| crystal | space group | system | functional | result | experiment |
|---|---|---|---|---|---|
| monoclinic PbZrBaO$_{5}$ | C2/c | - | HSE06 | lattice parameter along the a axis 7.388 Å; unit cell dimension b 10.00 Å; c-axis lattice parameter 7.873 Å; crystal density 6.396 g cm⁻³; nearest-neighbor distance averaged over all atoms 2.121 Å; cell angle beta (conventional cell) 113.0 deg | - |
| rhombohedral Ga$_{5}$In$_{2}$PSb$_{6}$ | R3m | - | r2SCAN | lattice parameter along the a axis 4.358 Å; c-axis lattice parameter 75.00 Å; crystal density 5.411 g cm⁻³; nearest-neighbor distance averaged over all atoms 2.630 Å; minimum first-shell distance around In 2.753 Å; largest In–ligand distance in the first coordination shell 2.821 Å | - |
| monoclinic MnSbS$_{2}$Br | C2/m | under biaxial strain of -1% in the (001) plane | r2SCAN | lattice parameter along the a axis 12.59 Å; unit cell dimension b 3.808 Å; c-axis lattice parameter 9.707 Å; crystal density 4.578 g cm⁻³; nearest-neighbor distance averaged over all atoms 2.549 Å; minimum first-shell distance around Sb 2.488 Å | MnSbS2Br (C2/m): a = 12.669, b = 3.851, c = 9.585 Å (diffraction, on the paper's own axes) |
| triclinic C$_{14}$H$_{10}$Cl$_{4}$FeO$_{2}$S$_{7}$ | P-1 | 4 GPa | r2SCAN+D3(BJ) | lattice parameter along the a axis 6.808 Å; unit cell dimension b 8.847 Å; c-axis lattice parameter 16.21 Å; crystal density 2.334 g cm⁻³; nearest-neighbor distance averaged over all atoms 1.422 Å; minimum first-shell distance around H 1.077 Å | - |
| Nb4Fe2NiPtSn4 | I-4 | - | HSE06 | lattice parameter along the a axis 6.004 Å; c-axis lattice parameter 11.97 Å; crystal density 9.332 g cm⁻³; nearest-neighbor distance averaged over all atoms 2.545 Å | - |
| orthorhombic C$_{4}$H$_{12}$Si | Pnma | 2 GPa | HSE06+D3 | lattice parameter along the a axis 12.23 Å; unit cell dimension b 7.460 Å; c-axis lattice parameter 5.901 Å; crystal density 1.089 g cm⁻³; nearest-neighbor distance averaged over all atoms 1.135 Å; minimum first-shell distance around C 1.088 Å | C4H12Si (Pnma): a = 13.131, b = 8.198, c = 6.329 Å (single crystal, 100 K, single-crystal X-ray diffraction, on the paper's own axes) |
| CoAl2SO8 | Cmmm | -1.6% biaxial strain in the (001) plane | HSE06 | lattice parameter along the a axis 5.770 Å; unit cell dimension b 6.130 Å; c-axis lattice parameter 5.520 Å; crystal density 4.643 g cm⁻³; nearest-neighbor distance averaged over all atoms 1.700 Å; minimum first-shell distance around Al 1.800 Å | - |
| orthorhombic Cu$_{5}$Pd$_{4}$ | Immm | - | PBEsol | lattice parameter along the a axis 2.709 Å; unit cell dimension b 8.053 Å; c-axis lattice parameter 10.61 Å; crystal density 10.67 g cm⁻³; nearest-neighbor distance averaged over all atoms 2.531 Å | - |
| trigonal Ga$_{3}$AlAsSb$_{3}$ | P3m1 | under biaxial strain of +1% in the (0001) plane | r2SCAN | lattice parameter along the a axis 4.297 Å; c-axis lattice parameter 13.99 Å; crystal density 5.019 g cm⁻³; nearest-neighbor distance averaged over all atoms 2.596 Å; minimum first-shell distance around Sb 2.643 Å; largest Sb–ligand distance in the first coordination shell 2.681 Å | - |
| Cs2MoOCl5 | I4mm | - | HSE06 | lattice parameter along the a axis 7.380 Å; c-axis lattice parameter 10.47 Å; crystal density 3.233 g cm⁻³; nearest-neighbor distance averaged over all atoms 2.540 Å | - |
| Ti6O | P-31c | -1% biaxial strain in the (0001) plane | r2SCAN | lattice parameter along the a axis 5.058 Å; c-axis lattice parameter 9.515 Å; crystal density 4.776 g cm⁻³; nearest-neighbor distance averaged over all atoms 2.085 Å; minimum first-shell distance around O 2.085 Å; largest O–ligand distance in the first coordination shell 2.085 Å | unstrained Ti6O (P-31c): a = 5.14, c = 9.48 Å (diffraction) |
| CuNb2Se6 | C2/m | - | r2SCAN+rVV10 | lattice parameter along the a axis 12.67 Å; unit cell dimension b 3.391 Å; c-axis lattice parameter 10.53 Å; crystal density 6.025 g cm⁻³; nearest-neighbor distance averaged over all atoms 2.492 Å; cell angle beta (conventional cell) 118.3 deg | - |
| tetragonal Cr$_{8}$CoFe$_{3}$O$_{16}$ | P-4m2 | - | PBE+U | lattice parameter along the a axis 6.038 Å; c-axis lattice parameter 8.490 Å | - |
| β-tellurium dioxide | Pbca | uniaxial strain ∥ [001]: -0.8% | HSE06+D3 | lattice parameter along the a axis 5.478 Å; unit cell dimension b 5.593 Å; c-axis lattice parameter 12.25 Å; crystal density 5.649 g cm⁻³; nearest-neighbor distance averaged over all atoms 1.892 Å; minimum first-shell distance around O 1.889 Å | TeO2 (Pbca): a = 5.464, b = 5.607, c = 12.035 Å (diffraction, on the paper's own axes); unstrained TeO2 (orthorhombic, Pbca): density = 5.91 g/cm³ (273 K) |
| MoAs2 | C2/m | -2% biaxial strain in the (010) plane | r2SCAN | lattice parameter along the a axis 8.890 Å; unit cell dimension b 3.379 Å; c-axis lattice parameter 7.589 Å; crystal density 8.214 g cm⁻³; nearest-neighbor distance averaged over all atoms 2.518 Å; minimum first-shell distance around Mo 2.552 Å | MoAs2 (monoclinic OsGe2-type, C2/m): a = 9.062, b = 3.296, c = 7.715 Å (C12/m1 setting, powder XRD, on the paper's own axes) |
| rhombohedral Ni$_{5}$Fe$_{3}$ | R-3m | 2.5 GPa | PBEsol | lattice parameter along the a axis 2.458 Å; c-axis lattice parameter 48.39 Å; crystal density 9.072 g cm⁻³; nearest-neighbor distance averaged over all atoms 2.455 Å | - |
| GeSe2 | P41212 | - | r2SCAN+rVV10 | lattice parameter along the a axis 6.166 Å; c-axis lattice parameter 8.427 Å; crystal density 4.780 g cm⁻³; nearest-neighbor distance averaged over all atoms 2.354 Å; min. NN distance for Ge 2.354 Å | GeSe2 (amorphous): density = 4.16 g/cm³ (293 K) |
| inverse perovskite Sr$_{3}$GeO | Pnma | uniaxial strain ∥ [010]: +2.4% | r2SCAN | lattice parameter along the a axis 7.140 Å; unit cell dimension b 10.37 Å; c-axis lattice parameter 7.098 Å; crystal density 4.443 g cm⁻³; nearest-neighbor distance averaged over all atoms 2.699 Å; minimum first-shell distance around Sr 2.558 Å | Sr3GeO (Pnma): a = 7.15, b = 10.1, c = 7.13 Å (X-ray diffraction, on the paper's own axes) |
| MnP-type tungsten phosphide | Pnma | - | r2SCAN | lattice parameter along the a axis 5.739 Å; unit cell dimension b 3.270 Å; c-axis lattice parameter 6.206 Å; crystal density 12.25 g cm⁻³; nearest-neighbor distance averaged over all atoms 2.462 Å; minimum first-shell distance around W 2.462 Å | a = 5.722, b = 3.243, c = 6.211 Å (MnP-type orthorhombic, 300 K, Pnma setting, powder X-ray diffraction, on the paper's own axes), density = 12.06 g/cm³ (MnP type, direct density measurement) |
| TaNiB | Cmcm | at 2 GPa | r2SCAN | lattice parameter along the a axis 3.257 Å; unit cell dimension b 13.18 Å; c-axis lattice parameter 3.046 Å; crystal density 12.72 g cm⁻³; nearest-neighbor distance averaged over all atoms 2.131 Å; minimum first-shell distance around B 1.787 Å | - |
| trigonal Pt$_{2}$TiSSe$_{5}$ | P3m1 | under biaxial strain of +2% in the (0001) plane | r2SCAN+D3(BJ) | lattice parameter along the a axis 3.712 Å; c-axis lattice parameter 16.14 Å; crystal density 7.458 g cm⁻³; nearest-neighbor distance averaged over all atoms 2.518 Å; minimum first-shell distance around Pt 2.441 Å; largest Pt–ligand distance in the first coordination shell 2.512 Å | - |
| Sr4O3 | R-3m | at 4 GPa | r2SCAN | lattice parameter along the a axis 3.654 Å; c-axis lattice parameter 36.52 Å; crystal density 4.701 g cm⁻³; Sr-site bond distance averaged over the first neighbor shell 2.562 Å | - |
| monoclinic Cu$_{4}$KRbCl$_{4}$I$_{2}$ | Pm | under biaxial strain of +1.5% in the (100) plane | HSE06 | lattice parameter along the a axis 7.280 Å; unit cell dimension b 5.535 Å; c-axis lattice parameter 9.172 Å; crystal density 3.757 g cm⁻³; nearest-neighbor distance averaged over all atoms 2.562 Å; minimum first-shell distance around Cu 2.378 Å | - |
| monoclinic BiLuO$_{4}$ | P2/c | - | PBEsol | lattice parameter along the a axis 5.184 Å; unit cell dimension b 5.395 Å; c-axis lattice parameter 5.391 Å; crystal density 9.870 g cm⁻³; nearest-neighbor distance averaged over all atoms 2.100 Å; cell angle beta (conventional cell) 91.53 deg | - |
| hexagonal Sc$_{4}$C$_{2}$SbAs | P-6m2 | under biaxial strain of -0.5% in the (11-20) plane | r2SCAN | lattice parameter along the a axis 3.420 Å; c-axis lattice parameter 13.52 Å; crystal density 4.832 g cm⁻³; nearest-neighbor distance averaged over all atoms 2.461 Å; minimum first-shell distance around As 2.777 Å; largest As–ligand distance in the first coordination shell 2.789 Å | - |
| cubic Zn$_{2}$AgZr | Fm-3m | - | r2SCAN | lattice parameter along the a axis 6.430 Å; crystal density 8.242 g cm⁻³; nearest-neighbor distance averaged over all atoms 2.784 Å | - |
| ZrFeSb | P63mc | - | PBEsol | lattice parameter along the a axis 4.306 Å; c-axis lattice parameter 6.649 Å; crystal density 8.363 g cm⁻³; nearest-neighbor distance averaged over all atoms 2.613 Å | - |
| CdZn4S3Te2 | Imm2 | - | r2SCAN | lattice parameter along the a axis 4.068 Å; unit cell dimension b 4.103 Å; c-axis lattice parameter 28.81 Å; crystal density 5.008 g cm⁻³; nearest-neighbor distance averaged over all atoms 2.445 Å | - |
| triclinic selenium monosulfide (SeS) | P1 | 3 GPa | HSE06+D3 | lattice parameter along the a axis 4.082 Å; unit cell dimension b 4.148 Å; c-axis lattice parameter 9.280 Å; crystal density 3.991 g cm⁻³; nearest-neighbor distance averaged over all atoms 2.152 Å; minimum first-shell distance around Se 2.208 Å | SeS (phase not stated) at ambient pressure: density = 3.056 g/cm³ (273 K) |
| monoclinic TlK$_{2}$CsCl$_{4}$ | P2/m | under biaxial strain of +1% in the (010) plane | r2SCAN | lattice parameter along the a axis 7.997 Å; unit cell dimension b 4.528 Å; c-axis lattice parameter 8.123 Å; crystal density 3.330 g cm⁻³; nearest-neighbor distance averaged over all atoms 3.197 Å; minimum first-shell distance around K 3.119 Å | - |
| trigonal Ge$_{5}$SnS$_{5}$Se | P3m1 | - | PBEsol | lattice parameter along the a axis 3.821 Å; c-axis lattice parameter 19.25 Å; crystal density 4.919 g cm⁻³; nearest-neighbor distance averaged over all atoms 2.620 Å; minimum first-shell distance around S 2.580 Å; largest S–ligand distance in the first coordination shell 2.809 Å | - |
| monoclinic C$_{6}$H$_{4}$BrNO | P2$_{1}$ | - | HSE06+D3 | lattice parameter along the a axis 7.327 Å; unit cell dimension b 4.064 Å; c-axis lattice parameter 11.48 Å; crystal density 1.872 g cm⁻³; nearest-neighbor distance averaged over all atoms 1.212 Å; cell angle beta (conventional cell) 105.2 deg | a = 6.436, b = 3.837, c = 12.878 Å (single crystal, 100 K, single-crystal diffraction, on the paper's own axes) |